Simulation summary

compound, space group, system, experiment, theory, ΔH_f [eV/atom]
Zn3As2, I41/acd, -, formation enthalpy = -136.4 kJ/mol (emf of a molten-salt cell), r2SCAN+rVV10, -0.20
Au2Pd4Ag4Po4Te7, R-3m, -, -, r2SCAN+rVV10, -0.13
InCaSe2, Fd-3m, -, -, r2SCAN+rVV10, -1.30
BaAu2O4, I41/a, -, -, r2SCANh, -1.18
NbTiHf2N4, P4/mmm, -, -, r²SCAN, -1.69
LiTc6Ir, P-6m2, -, -, r²SCAN, -0.02
FeO2, I41/amd, -, -, r²SCAN, -1.25
AlZnCd2Si2As5S, P1, -, -, r²SCAN, -0.38
Sc3ZnO, Pm-3m, -, -, r²SCAN, -1.52
Bi4PtTe3, R3m, -, -, r2SCAN+rVV10, -0.10
trigonal Bi2Mg3, -, -, "formation enthalpy = -150 kJ/mol (298 K, thermochemical tables)", r²SCAN, -0.32
open-framework Si (Si24), Cmcm, -, -, r²SCAN, 0.11
GeBr4, P-43m, -, -, r2SCAN+rVV10, -0.64
CsHgInSe3, C2/c, -, -, r2SCAN+rVV10, -0.85
Ti3Sn7O20, Cmmm, -, -, r²SCAN, -2.28
ordered Zr0.5Ti0.5, Amm2, -, -, r²SCAN, 0.04
WNaN2, P63/mmc, -, -, rev-vdW-DF2, -0.54
PtSi2P2, C2/c, -, -, r²SCAN, -0.38
ScW2B6, R-3m, -, -, r²SCAN, -0.59
Sr18NiTi8O36, C2/m, -, -, r²SCAN, -3.22
Bi2BaKO6, Fm-3m, -, -, r2SCAN+rVV10, -1.73
Hf7PtBa8O24, C2/m, spin polarization neglected, -, r2SCAN+rVV10, -3.46
MAX-phase GaNb2C, -, -, -, PBEsol, -0.61
RhY3O, Cmcm, -, -, r²SCAN, -1.62
CdInAlS4, Imma, -, -, r2SCAN+rVV10, -0.90
AlSeBr, R3m, -, -, HSE06+D3, -1.08
TiNi4Be8, I4/mmm, -, -, r²SCAN, -0.29
Sr2Tl2O5, Cmc21, -, -, r²SCAN, -1.83
Ge13Se3, Pmma, -, -, HSE06, -0.07
TiNiSb2, P-3m1, -, -, PBEsol, -0.39
Ru2Ge, Pnma, -, -, r²SCAN, -0.08
YTiO3, Pnma, -, -, r2SCAN+U, -3.53